KLiCdS2 (P2/c) was studied in PBEsol, where its B$_0$ equals 15 GPa.
ε-FeSi (P213) was studied in r2SCAN, where its atomic volume equals 11 A^3/atom.
YCuW2O8 (#2) was studied in evGW0@r2SCAN, where its calculated min. direct gap equals 2.750 eV.
Experimentally, unstrained As2Se3 (phase not stated) has a smallest direct gap of 2.2 eV (single crystal, optical absorption and photoconduction). As$_2$Se$_3$ (C2/m, no. 12) (+1.5% uniaxial strain along [100]) was studied in HSE06+D3(BJ), where its calculated min. direct gap equals 1.065 eV, its strain energy per atom equals 0.774 meV per atom and its longitudinal stress in uniaxial tension (+) or compression (−) equals 0.676 GPa.
Within WC, MgCdSe$_2$ (P$\bar{4}$m2, no. 115) is found to have a calculated E$_g$ of 1.4 eV.
In experiments on Sr4Ti3O10 (I4/mmm), the band gap is 3.39 eV (film, 49.3 nm, in the basal plane, ellipsometry and reflectivity). Sr4Ti3O10 (I4/mmm) (-0.5% biaxial strain in the (001) plane) was studied in r2SCAN, where its calculated E$_g$ equals 2.3 eV.
Within r2SCAN, Mg$_2$ZnO$_3$ (I4/mmm, no. 139) (-1.2% uniaxial strain along [110]) is found to have an isotropic average of the lattice thermal conductivity tensor at 300 K of 22.10 W/m·K, a lattice thermal conductivity perpendicular to the c axis at 300 K of 25.46 W/m·K and a directionally averaged lattice thermal conductivity at 300 K without isotope scattering of 22.91 W/m·K.
Within rVV10, O3-NiO$_2$ (remark: without LO-TO splitting) is found to have a top zone-centre optical mode of 618 cm^-1.
Within HSE06, Sc$_2$InN$_3$ (Immm, no. 71) (at 10 GPa) is found to have a calculated E$_g$ of 2.2 eV.
Ga4BP5 (I-4) was studied in r2SCAN (remark: without LO-TO splitting), where its top zone-centre optical mode equals 631 cm^-1.
PdNi$_2$AgSn$_2$ (Cmmm, no. 65) (+0.8% biaxial strain in the (100) plane) was studied in r2SCAN, where its near-Fermi-level density of states (DOS, window half-width ≈ 0.2 eV) equals 0.493 states/eV per atom, its strain energy per atom equals 1.015 meV per atom and its average in-plane normal stress (+ tensile, − compressive) equals 1.135 GPa.
Mg$_2$Lu$_2$Zr (I4/mmm, no. 139) was studied in HSE06, where its atomic volume equals 26 A^3/atom.
V$_3$MoSe$_2$Te$_6$ (P3m1, no. 156) was studied in rVV10, where its total magnetic moment per atom equals 0.2 μB per atom.
Within PET-OMAD-S (machine-learned potential), WMoRu$_3$Rh$_3$ (Amm2, no. 38) is found to have a B$_0$ of 296 GPa.
Cs3KAu4 (Pm-3m) (on the lattice of Cs3RbAu4) was studied in HSE06, where its calculated E$_g$ equals 2.2 eV.
Within r2SCAN, Ga3AlPN3 (Pm) (+0.8% uniaxial strain along [100]) is found to have a lowest optical phonon frequency at Γ (imaginary shown as negative) of 101.2 cm^-1.